Simulation summary

Formula  Symmetry  Functional  Result  lab value
TiTaRh  #12  r²SCAN  volume-normalized absorption cross section of a small nanosphere in water (400–700 nm) 11 μm²/μm³; volume-normalized absorption cross section of a small nanosphere in water (700–1350 nm) 4.6 μm²/μm³  -
K₈H₃Br₄Cl  #166  r2SCAN+rVV10  hole eff. mass (ab plane) 22 mₑ  -
TiNb₂Bi  #63  r²SCAN  first-neighbor distance r(Ti–Nb) 2.82 Å; nearest-neighbour Nb–Nb distance 2.86 Å; first-neighbor distance r(Ti–Bi) 2.93 Å  -
Mg₆Rh₂Ag  #136  r²SCAN  ⟨q_Bader⟩(Mg) 1.46 e; ⟨q_Bader⟩(Rh) -3.62 e; ⟨q_Bader⟩(Ag) -1.53 e  -
La₆Si₂SbTe₃  #12  r2SCAN+rVV10  mean atoms-in-molecules (AIM) basin volume for La 24.4 Å3; mean atoms-in-molecules (AIM) basin volume for Si 38.2 Å3; mean atoms-in-molecules (AIM) basin volume for Sb 42.9 Å3; mean atoms-in-molecules (AIM) basin volume for Te 43.7 Å3  -
C₆H₁₄N₄O₆Zn  #2  HSE06  calculated direct gap E_g^dir 6.59 eV; calculated band gap with SOC 6.57 eV  -
Cs₃KHg₂H₈  #164  r²SCAN  first-neighbor distance r(Hg–H) 1.74 Å; first-neighbor distance r(K–H) 2.64 Å; first-neighbor distance r(Cs–H) 3.00 Å  -
lindgrenite (Cu₃Mo₂O₈(OH)₂)  -  r²SCAN  average volume per atom 12.3 Å³ per atom  volume 12.34 Å³/atom (diffraction)
NaBaP₃O₉  #19  r²SCAN  C11 52.4 GPa; C12 30.1 GPa; C13 18.8 GPa; C22 74.2 GPa; C23 21.3 GPa; C33 86.7 GPa  -
CoTaTe₃  #11  r2SCAN+rVV10  maximum integrated spin magnetization within an atomic sphere 1.60 Bohr magnetons  -
C₁₁H₁₁NO₃S  #2  r2SCAN+rVV10  abs(C_Q) for S 30.8 MHz; S NQR frequency ν_NQR (highest line) 17.5 MHz  -
Cs4ICl3  Cmmm  r2SCAN+rVV10  calculated direct gap E_g^dir 4.64 eV; calculated band gap with SOC 4.42 eV  -